compound	symmetry	case	experiment	method	remark	top zone-centre optical mode [cm-1]
GaTlSe2	R-3m	-	-	PET-OMat-S (machine-learned potential)	without LO-TO splitting	196
K3Ta2NbS9	P4/mmm	-	-	DFT (PBEsol)	without LO-TO splitting	411
GaBNP	P-6m2	-1% biaxial strain in the (0001) plane	-	DFT-LDA	without LO-TO splitting	1025
TiTa4NbC6	P3m1	-	-	PET-OMat-S (machine-learned potential)	without LO-TO splitting	665
Ni6AuHg	P-6m2	-	-	PET-OMat-S (machine-learned potential)	without LO-TO splitting	243
Cd2ZnSeTe2	P3m1	-	-	DFT (PBE)	without LO-TO splitting	185
cubic double perovskite Ba2YBiO6	-	-	-	PET-OMAD-S (machine-learned potential)	without LO-TO splitting	695
ordered InTe0.25Se0.625S0.125	P3m1	-	-	PET-MAD-S 1.6+D3(BJ) (machine-learned potential)	without LO-TO splitting	256
TiN	-	uniaxial [111] strain of -2.4%	-	MEAM (force field)	without LO-TO splitting	486
Ag9InGaBi	P3m1	-	-	PET-OMAD-S (machine-learned potential)	without LO-TO splitting	154
TiMo	Cmmm	uniaxial [001] strain of +1%	-	DFT-LDA	without LO-TO splitting	239
InN	-	shear strain of +2.25% between the [11-20] and [0001] directions	InN (F-43m): highest zone-centre phonon 457 cm⁻¹ (film, Raman scattering)	PBE+D3(BJ)	without LO-TO splitting	540
CuFe5Se6	P-3m1	-	-	SevenNet-l3i5 (machine-learned potential)	without LO-TO splitting	255
nitratine (NaNO3)	R-3c	-	NaNO3 (R-3c): highest zone-centre phonon 1384 cm⁻¹ (powder, film, micro-Raman)	DFT (PBEsol)	without LO-TO splitting	1412
Ba2LaSbO6	R-3	+2% isotropic strain within the (0001) plane	-	r2SCAN meta-GGA	without LO-TO splitting	695
TiCoSi	P-62m	+1% isotropic strain within the (0001) plane	-	SevenNet-0 (machine-learned potential)	without LO-TO splitting	392
MgCd5S6	P3m1	-	-	DFT (PBEsol)	without LO-TO splitting	362
LiPd	P-6m2	-	-	r2SCAN meta-GGA	without LO-TO splitting	402
Hg2SSe	P3m1	+2.4% biaxial strain in the (0001) plane, other dimensions held	-	Stillinger-Weber (force field)	without LO-TO splitting	323
BaSnO3	Pm-3m	constrained to the SrSnO3 lattice	BaSnO3 (cubic perovskite, Pm-3m): highest zone-centre phonon 723 cm⁻¹ (single crystal, LO3 mode, flux-grown, far-IR spectroscopy)	DFT (PBEsol)	without LO-TO splitting	685
Zn2PBr	R3m	+2% isotropic strain within the (0001) plane	-	PBE+D3(BJ)	without LO-TO splitting	353
MoSiC2	P3m1	+2.4% isotropic strain within the (0001) plane	-	r2SCAN meta-GGA	without LO-TO splitting	765
WC3O8	C2	-	-	DFT-LDA	without LO-TO splitting	1286
Pb2TaSnO6	P4/mmm	-	-	SevenNet-l3i5 (machine-learned potential)	without LO-TO splitting	562